DFT results

With GGA-PBEsol, we obtain for the neutral Zn vacancy in NaZnAs (P4/nmm, No. 129) (under +2.25% of biaxial strain in the (001) plane, 24-atom cell, from the pure elements) an E_f of 1.28 eV.
With PW91, we obtain for rutile VO2 (001) (8.2 Å film) a calculated band gap Eg of 0.00 eV. As measured, bulk VO2 (phase not stated) has a band gap of 0.67 eV (semiconducting state, below transition).
Calculations on substitutional In on the Si site in Mo3Si (Fm-3m, No. 225) (1 in 8) with MS2 yield a density of states N(E) averaged over approximately EF ± 0.4 eV of 0.739 states/eV per atom.
With WC, we obtain for Sc2TiSiO7 (010) (Cm, No. 8) (4.3 Å film) an E_vac − E_VBM of 5.31 eV.
Calculations on a thin film exposing the (11-20) face of CdS (about 8 Å thick, with Se for the outermost S) with GGA-PBE yield an E_vac − E_CBM of 4.20 eV.
Calculations on wolframite InTaO4 (010) (P2/c, No. 13) (11.6 Å film) with r²SCAN yield a γ_surf of 0.97 J/m2.
Calculations on substitutional Se on the Cl site in Mg2PCl (R3m, No. 160) (1 in 7) with PBE+D3 (remark: doubtful: it includes the strain energy of another functional's geometry) yield a ΔE_sub of 0.58 eV.
Calculations on the neutral Hf self-interstitial in ThHf2O6 (P-31m, No. 162) (27-atom cell) with GGA-PBEsol yield a calculated max. energy gap near EF of 3.220 eV and a calculated energy of the lowest unoccupied state relative to the highest occupied state of 0.050 eV.
With LAK, we obtain for a two-dimensional crystal of In2TeSe (remark: doubtful) an E_vac − E_VBM of 5.94 eV.
With GGA-PBE, we obtain for LiB4Ge (Pmmm, No. 47) a unit-cell parameter a of 3.047 Å, a unit-cell edge length b of 3.619 Å and a length of lattice vector c of 5.178 Å.
With GGA-PBEsol, we obtain for Ga2AlSb3 (Imm2, No. 44) a unit-cell parameter a of 4.342 Å, a unit-cell edge length b of 13.01 Å, a length of lattice vector c of 6.122 Å, a mass density of 5.106 g/cc, an average nearest-neighbor distance of 2.650 Å and a smallest interatomic separation of 2.646 Å.
With PBE+rVV10L, we obtain for wurtzite AlP (11-20) (P6_3mc, No. 186) (3.9 Å film) (remark: doubtful: it includes the strain energy of another functional's geometry) a γ_surf of 0.81 J/m2.
With PET-MAD-S 1.6 (machine-learned potential), we obtain for Pt2GeSi (Pmma, No. 51) a formation energy per atom of -0.42 eV per atom.
With GGA-PBE, we obtain for L12 Fe3Pt a magnetic moment per atom of 2.02 Bohr magnetons per atom. Experiment gives it a saturation moment per atom of 2.24 μB (Cu3Au type, 0 K, ordered state).
With GGA-PBE, we obtain for B2 FeCo (110) (Pm-3m, No. 221) (12.1 Å film) a magnetic moment per atom of 2.27 Bohr magnetons per atom.
With GGA-PBE, we obtain for Mn substituting for Li in Na2LiF3 (P-3m1) (1 in 4) (remark: doubtful: the moment doesn't fit the electron count, so bands are partly filled on this k-mesh) a total spin magnetic moment of the cell of 4.375 μB and a maximum local spin moment of 3.901 μB.
With GGA-PBE, we obtain for the neutral Si self-interstitial in Si3GeSn2 (P3m1, No. 156) (24-atom cell) a displacement d_max of the most displaced host atom of 1.361 Å.
With GGA-PBEsol, we obtain for Ga3AlN2P2 (P3m1, No. 156) a formation energy per atom of -0.45 eV per atom.
With GGA-PBEsol, we obtain for AgGaO2 (11-20) (P3m1, No. 156) (7.8 Å film) an E_vac − E_VBM of 6.07 eV.
Calculations on Ag2S (100) (P4_32_12, No. 96) (8.9 Å film) with r²SCAN+SOC yield an E_vac − E_CBM of 4.46 eV. Experimentally, Ag2S (P21/c) has an electron affinity of 3.66 eV.
With r²SCAN, we obtain for the neutral Pt vacancy in cubic Laves phase SrPt2 (24-atom cell) a mean outward relaxation of the nearest neighbours around the defect of 0.033 Å and a displacement d_max of the most displaced host atom of 0.075 Å.
With MACE-MPA-0 (machine-learned potential), we obtain for LaFeSi (P4/nmm, No. 129) a formation energy per atom of -0.59 eV per atom.
Calculations on GaAlN2 (P3m1, No. 156) with GGA-PBEsol yield a unit-cell parameter a of 3.146 Å, a length of lattice vector c of 5.096 Å, a mass density of 4.741 g/cc, an average nearest-neighbor distance of 1.909 Å and a smallest interatomic separation of 1.898 Å.
With HSE03, we obtain for KBiS2 (110) (P4/mmm, No. 123) (11.8 Å film) (remark: doubtful: the step to a band edge, which was taken from another method's bands, may not hold here) a calculated minimum direct energy gap of 0.380 eV. Experiment gives bulk KBiS2 (alloy, Fm-3m) a band gap of 1.23 eV (diffuse reflectance).
Calculations on V3NbO10 (Amm2, No. 38) with SCAN (remark: doubtful: it includes the strain energy of another functional's geometry) yield a formation energy per atom of -2.56 eV per atom.
Calculations on the (11-20) surface of Ta2CAl (R-3m) (7.7 Å film) with MS2 yield a WF of 3.76 eV.
Calculations on a neutral Ir vacancy in RhIrO4 (Cmmm) (24-atom cell) with GGA-PBEsol yield a density of states N(E) averaged over approximately EF ± 0.4 eV of 0.624 states/eV per atom.
With PET-MAD-S 1.6+D3(BJ) (machine-learned potential), we obtain for a neutral P-on-Ga antisite in Ga2Al3P5 (Imm2, No. 44) (30-atom cell, from the pure elements) an E_f of 2.48 eV.
With LDA, we obtain for Nb2O5 (010) (Pmmn, No. 59) (6.4 Å film) an E_vac − E_VBM of 6.02 eV. Experimentally, Nb2O5 (phase not stated) has an ionisation energy of 7.79 eV.
With r²SCAN, we obtain for a two-dimensional crystal of BP (P6_3/mmc, No. 194) (2 layers) an E_vac − E_VBM of 5.35 eV.
With HSE06@PBE, we obtain for a neutral O vacancy in LiIO3 (P63) (30-atom cell) a calculated max. energy gap near EF of 3.385 eV and a calculated energy of the lowest unoccupied state relative to the highest occupied state of 3.385 eV. Measurements on undoped LiIO3 (P63) find a band gap of 4.43 eV (experimental indirect gap at room temperature).
With PET-OMat-S (machine-learned potential), we obtain for the (100) surface of Sc2AlN3 (Cmc21) (10.6 Å film) a γ_surf of 1.39 J/m2.